{"formula": "monoclinic TiPdAu6", "sg": "C2/m, no. 12", "xc": "hybrid DFT (HSE06)", "remark": "doubtful: it includes the strain energy of another functional's geometry", "formation enthalpy [eV atom⁻¹]": -0.19}
{"formula": "orthorhombic WReTe4", "sg": "Cmm2, no. 35", "xc": "rMS-RPBEl", "remark": "doubtful: it includes the strain energy of another functional's geometry", "formation enthalpy [eV atom⁻¹]": 0.02}
{"formula": "Na2GeMoN4", "sg": "I-4", "xc": "DFT (LDA)", "average volume per atom [Å³/atom]": 13.7}
{"formula": "CaAuCd3", "sg": "I4mm", "xc": "vdW-DF3-opt2", "theoretical band gap [eV]": 0.00}
{"formula": "MoCo4Al5", "sg": "P4/mmm", "case": "-2.4% biaxial strain in the (001) plane", "xc": "DFT (r2SCAN)", "remark": "doubtful", "strain energy [meV atom⁻¹]": 5.981}
{"formula": "zirconium disulfide", "case": "2D form", "xc": "DFT-PBEsol", "average two-dimensional elastic modulus E2D [N/m]": 75.73}
{"formula": "BaPdO3", "sg": "P63mc", "xc": "DFT-PBEsol", "theoretical minimum direct energy gap [eV]": 1.696}
{"formula": "Sb4GaAs5", "sg": "I-4", "xc": "DFT-PBEsol", "average volume per atom [Å³/atom]": 26.7}
{"formula": "orthorhombic MgLaPtIn3", "sg": "Pmma, no. 51", "case": "(001) plane strained biaxially by -1.5%", "xc": "MACE-MPA-0 (machine-learned potential)", "strain energy [meV atom⁻¹]": 3.763, "mean biaxial stress (tension positive) [GPa]": -1.730}
{"formula": "trigonal Zr2TiS4Se2", "sg": "P3m1, no. 156", "xc": "AK13", "mh* (harmonic average over directions) [m_e]": 0.408}
{"formula": "cinnabar-type mercury selenide", "case": "sheared by +3.6% between the [11-20] and [1-100] axes", "xc": "r²SCAN+D3(BJ)", "mh* (harmonic average over directions) [m_e]": 0.812, "median ħω of optical transitions [eV]": 3.756, "strain energy [meV atom⁻¹]": 1.578, "shear stress σs [GPa]": 0.533, "experiment": "unstrained HgSe (zinc blende, F-43m): hole mass 0.78 m_e"}
{"formula": "triclinic C9H5N", "sg": "P-1, no. 2", "xc": "HLE16", "remark": "doubtful", "effective mass of electrons [m_e]": 3.73}
{"formula": "hexagonal ScAgO2", "sg": "P6_3/mmc, no. 194", "case": "fixed LuAgO2 cell", "xc": "DFT (r2SCAN)", "theoretical band gap [eV]": 2.54, "experiment": "unstrained ScAgO2 (R-3m): optical gap 3.8 eV (powder, diffuse reflectance)"}
{"formula": "monoclinic BeMg2Zn2SeTe4", "sg": "Cm, no. 8", "xc": "optPBE-vdW", "effective mass of electrons [m_e]": 0.19}
{"formula": "SrGaTaO5", "sg": "C2/c", "case": "+0.75% uniaxial strain along [010]", "xc": "DFT (r2SCAN)", "mh* (harmonic average over directions) [m_e]": 2.536, "strain energy [meV atom⁻¹]": 0.460, "applied uniaxial stress (σ > 0 for tension) [GPa]": 1.557}
{"formula": "hexagonal Ni5Si", "sg": "P-62m, no. 189", "case": "fixed Cu5Si cell", "xc": "DFT (r2SCAN)", "mean nearest-neighbour distance [Å]": 2.527, "⟨dNN⟩ (Ni site, 12-fold coordination) [Å]": 2.539}